| Crystal | Symmetry | Theory | Volume [A^3/atom] | measured |
|---|---|---|---|---|
| NaPt3O4 | Pm-3n | DFT-PBE | 11.9 | volume = 11.51 Å³/atom (diffraction) |
| MgBe4TeSe4 | P2_1 | HSEsol | 19.3 | - |